Computed values

LDA predicts that Ruddlesden-Popper MoSr<sub>2</sub>O<sub>4</sub> has a density of states within about 0.2 eV of the Fermi level of 0.356 states/eV per atom. PBEsol+D3(BJ) predicts that cubic lanthanum aluminium oxide (Pm-3m) (-0.8% biaxial strain parallel to (001)) has a calculated band gap of 3.27 eV. When unstrained LaAlO3 (R-3c) is measured, the band gap is 5.6 eV (single crystal, optical measurement). PET-OMat-S (machine-learned potential) predicts that Sn<sub>5</sub>Si<sub>6</sub> (C2/c) (pressurized to 6 GPa) has a volume of 20.5 Å³/atom. r2SCAN predicts that VNiCuF<sub>6</sub> (P4<sub>2</sub>nm) has a net moment of 0.52 μB/atom. SevenNet-l3i5 (machine-learned potential) gives ScGaO3 (R32) (remark: without LO-TO splitting) a top optical phonon of 630 cm-1. CHGNet 0.3.0 (machine-learned potential) predicts that rock salt vanadium(III) nitride (Fm-3m) has a Poisson's ratio (Hill average) of 0.473, a longitudinal speed of sound in a polycrystal of 6.201 km/s, a transverse speed of sound in a polycrystal of 1.413 km/s and an elastic Debye temperature of 232.9 K. In the lab, it shows a Debye temperature of 420 K (B1, calorimetric, computed per mole of metal atoms, not per mole of all atoms, low-temperature specific heat). In the lab, VN (Fm-3m) shows a Poisson's ratio of 0.256 (film, VRH average of measured elastic constants). SevenNet-l3i5 (machine-learned potential) gives Au2CuIn3 (P-3m1) an energy of formation of -0.17 eV/atom. HSE06@PBE predicts that Ga<sub>2</sub>InP<sub>3</sub> (I-4m2) (uniaxial [100] strain of -3.6%) has a calculated smallest direct gap of 1.831 eV.